{"formula": "trigonal AgNiAuF6", "sg": "P-31c", "case": "gold-197 Mössbauer spectra", "xc": "r²SCAN", "quadrupole splitting (Au) [mm/s]": 0.18, "field gradient Vzz (Au) [×10²¹ V/m²]": 1.70, "field gradient's asymmetry (Au)": 0.00}
{"formula": "trigonal MgRu2O6", "sg": "P-31m", "xc": "r²SCAN", "Curie Weiss temperature [K]": -448}
{"formula": "hexagonal HoPdIn", "sg": "P-62m", "xc": "r²SCAN", "lowest plasmon [eV]": 12.28, "width of hyperbolic range [eV]": 0.00}
{"formula": "Sr2MgWO6", "sg": "I4/m", "case": "W vacancy, in the growth that favours it most", "xc": "r2SCAN with HSE06 band edges", "formation energy with Fermi level at valence band top (charge +4) [eV]": 1.16, "formation energy with Fermi level at valence band top (charge +3) [eV]": 1.69, "formation energy with Fermi level at valence band top (charge +2) [eV]": 3.06, "formation energy with Fermi level at valence band top (charge +1) [eV]": 5.12, "formation energy with Fermi level at valence band top (charge -1) [eV]": 9.40, "formation energy with Fermi level at valence band top (charge -2) [eV]": 11.49}
{"formula": "monoclinic RhIr2Sn4", "sg": "C2/m", "case": "iridium-193 Mössbauer spectra", "xc": "r²SCAN", "quadrupole splitting (Ir) [mm/s]": -1.69, "field gradient Vzz (Ir) [×10²¹ V/m²]": -10.1, "field gradient's asymmetry (Ir)": 0.73}
{"formula": "rhombohedral MnNi4Ga3", "sg": "R-3m", "xc": "r2SCAN with spin–orbit coupling", "magnetic anisotropy constant [MJ/m³]": -0.12, "magnetic anisotropy energy [meV per magnetic atom]": -0.070}
{"formula": "Hf6IrAl2", "sg": "P-62m", "case": "193Ir Mössbauer spectrum", "xc": "r²SCAN", "quadrupole splitting (Ir) [mm/s]": 7.81, "field gradient Vzz (Ir) [×10²¹ V/m²]": 50.6, "field gradient's asymmetry (Ir)": 0.00}
{"formula": "monoclinic Ba4PdN", "sg": "C2/m", "xc": "r2SCAN+rVV10", "magnetic moment [μB per atom]": 0.00}
{"formula": "M-type LuTaO4", "sg": "C2/c", "case": "interstitial Ta, in the growth that favours it most", "xc": "r2SCAN with HSE06 band edges", "formation energy with Fermi level in mid gap [eV]": 1.23}
{"formula": "hcp dysprosium", "sg": "P63/mmc", "expt.": "saturation moment per atom = 10.33 μB (low-temperature saturation magnetization)", "xc": "HSE06", "remark": "4f moments left out", "magnetic moment [μB per atom]": 0.66}
{"formula": "hexagonal Cs3Fe2F9", "sg": "P63/mmc", "xc": "r2SCAN with spin–orbit coupling", "magnetic anisotropy constant [MJ/m³]": 0.022, "magnetic anisotropy energy [meV per magnetic atom]": 0.017}
{"formula": "MgSe(100) covered by orthorhombic perovskite BaTiO3(100)", "xc": "r2SCAN+rVV10 with HSE06 band edges", "valence offset (film less substrate) [eV]": -1.79, "conduction offset (film less substrate) [eV]": -0.81}